{"compound": "MgZn4Se3Te2", "space_group": "Cm", "system": "-2% biaxial strain in the (001) plane", "method": "r2SCAN", "remark": "without LO-TO splitting", "highest optical phonon frequency at Γ [cm-1]": 302}
{"compound": "PbSnIn₂", "space_group": "I4̄m2, tetragonal", "system": "+2% uniaxial deformation along [010]", "method": "PET-OMAD-S (machine-learned potential)", "remark": "doubtful: it relaxed to a cell whose proportions differ from the given one's by over 8%; without LO-TO splitting", "highest optical phonon frequency at Γ [cm-1]": 95}
{"compound": "AlCdAsS", "space_group": "R3m, rhombohedral", "system": "in the CdGaAsS lattice", "method": "PBEsol", "remark": "without LO-TO splitting", "highest optical phonon frequency at Γ [cm-1]": 404}
{"compound": "CuRbSeTe₂", "space_group": "C2/c, monoclinic", "method": "PBEsol", "remark": "without LO-TO splitting", "highest optical phonon frequency at Γ [cm-1]": 191}
{"compound": "Ca₃GeO", "space_group": "Imma, orthorhombic", "system": "+2.25% biaxial strain parallel to (001)", "method": "r2SCAN", "remark": "without LO-TO splitting", "highest optical phonon frequency at Γ [cm-1]": 376}
{"compound": "Ga₂Na₂TeSe₃", "space_group": "C2, monoclinic", "method": "r2SCAN", "remark": "without LO-TO splitting", "highest optical phonon frequency at Γ [cm-1]": 249}
{"compound": "mazorite (Ba₃P₂O₈)", "experimental value": "highest zone-centre phonon 1043 cm⁻¹ (powder, Raman)", "method": "PBEsol", "remark": "without LO-TO splitting", "highest optical phonon frequency at Γ [cm-1]": 1021}
{"compound": "C15 Cr₂Nb", "method": "SG4", "remark": "without LO-TO splitting", "highest optical phonon frequency at Γ [cm-1]": 421}